Crystal & Symmetry & System & Method & Remark & Result & measured \\
\hline
Sr$_{2}$MnAs$_{2}$O$_{9}$ & #15 & - & PBE+U & - & mean atomic volume 13.3 Å³/atom & - \\
K4SnS4 & P-43m & +0.75% biaxial strain in the (001) plane & PBEsol+D3(BJ) & - & calculated band gap 1.99 eV & - \\
NbSiC2 & P3m1 & - & PBEsol & without LO-TO splitting & ω$_{max}$(Γ) 776 1/cm & - \\
antimony tritelluride & - & 2D sheet & LAK & - & conduction band minimum below the vacuum level 4.27 eV & - \\
K2MgF4 & I4/mmm & - & PBEsol & - & lattice parameter along the a axis 3.965 Å; c lattice constant 13.10 Å; theoretical density 2.879 g/cm3; average nearest-neighbor distance 2.168 Å & a = 3.973, c = 13.172 Å (298 K, powder X-ray diffraction), density = 2.88 g/cm³ (pycnometry) \\
ScInGa2O6 & P-3m1 & +3% shear strain between [0001] and [1-100] & LDA & - & harmonic average of the effective mass of holes over crystal directions 1.932 m_e & - \\
calcium disilicide & #164 & keeping the BaSi$_{2}$ lattice & PBE & doubtful & average v$_{F}$ 5.671 10⁵ m/s & - \\
RhAuPb4 & I422 & -1% biaxial strain in the (001) plane & PBE & - & mean atomic volume 24.5 Å³/atom & - \\